First-principles data

We ran optB86b-vdW on Ta$_2$CrCo in #123 and found that its density of states within about 0.2 eV of the Fermi level is 0.834 states/eV per atom and its mean Fermi velocity is 3.004 10⁵ m/s. We ran HISS on Zr$_4$HfAlN$_6$ in #12 (+0.5% biaxial strain parallel to (001)) and found that its volume is 12.8 Å³/atom. When NiCd$_3$ in #221 is calculated with PBEsol, the bulk modulus is 99 GPa. When Cu12Sn3Sb in Fmm2 is calculated with SOGGA (remark: doubtful: it includes the strain energy of another functional's geometry), the energy of formation is -0.04 eV/atom. When Co$_2$Cu$_3$In$_5$ in #156 is calculated with PBEsol, the energy of formation is 0.26 eV/atom. We ran PET-OMAD-S (machine-learned potential) on NiAs-type MgTe ([11-20] axis strained uniaxially by +1%) and found that its volume is 25.8 Å³/atom. When unstrained MgTe (P63mc) is measured, the volume is 33.00 Å³/atom (diffraction). We ran HSE12s on Mn$_3$Sn in #194 and found that its calculated band gap is 0.00 eV. We ran rVV10 on ScSb5Te9 in P3m1 and found that its bulk modulus is 34 GPa. When C$_{10}$H$_{10}$Br$_2$N$_2$Pd in #12 (-2% biaxial strain parallel to (100)) is calculated with r2SCAN+rVV10, the longest distance from H to its first shell of neighbours is 1.085 Å and the strain normal to the (100) plane is 2.957 %. We ran PBEsol on MnAl$_6$Ge$_2$ in #189 (using the MnAl$_6$Si$_2$ cell parameters) and found that its density of states within about 0.2 eV of the Fermi level is 0.351 states/eV per atom, its shear modulus (Hill average) is 58.62 GPa, its Young's modulus (Hill average) is 149.8 GPa, its elastic constant C11 is 201.0 GPa, its elastic constant C12 is 76.39 GPa and its elastic constant C13 is 78.86 GPa. We ran MACE-MPA-0 (machine-learned potential) on Sr2SnGeO6 in C2/m and found that its volume is 12.5 Å³/atom. When CdZn$_4$Se$_4$Te in #160 (+2% (0001) biaxial strain, out-of-plane dimension fixed) is calculated with HSE06, the calculated band gap is 0.72 eV.